{"formula": "orthorhombic CdHg2TeSe2", "sg": "Cmc21", "xc": "r²SCAN+rVV10", "bulk modulus [GPa]": 49}
{"formula": "CoGa2", "sg": "P4/mmm", "xc": "r²SCAN+rVV10", "bulk modulus [GPa]": 140}
{"formula": "monoclinic TiHf2KN4", "sg": "Pm", "xc": "r2SCAN", "bulk modulus [GPa]": 157}
{"formula": "Mn4GeAs3", "sg": "Pm-3m", "xc": "r2SCAN", "bulk modulus [GPa]": 81}
{"formula": "rhombohedral YBO3", "sg": "R-3c", "experiment": "YBO3 (monoclinic pseudo-vaterite, C2/c): bulk modulus 164 GPa (high-pressure powder XRD)", "xc": "r2SCAN", "bulk modulus [GPa]": 147}
{"formula": "triclinic Ce3P4O16", "sg": "P-1", "xc": "r²SCAN+U", "bulk modulus [GPa]": 77}
{"formula": "tetragonal Sc2KOTe2", "sg": "P4/mmm", "xc": "PBEsol", "bulk modulus [GPa]": 43}
{"formula": "tetragonal ThSrSb", "sg": "I4/mmm", "xc": "r²SCAN+rVV10", "bulk modulus [GPa]": 50}
{"formula": "In6MoO12", "sg": "R-3", "xc": "r2SCAN", "bulk modulus [GPa]": 172}
{"formula": "triclinic Sn6GaCa7KTe7O42", "sg": "P1", "xc": "r²SCAN+rVV10", "bulk modulus [GPa]": 106}
{"formula": "tetragonal Zn2LaRbSb2O", "sg": "P4/nmm", "xc": "r²SCAN+rVV10", "bulk modulus [GPa]": 40}
{"formula": "monoclinic Li2Si2O3Se2", "sg": "P2", "xc": "r2SCAN", "bulk modulus [GPa]": 29}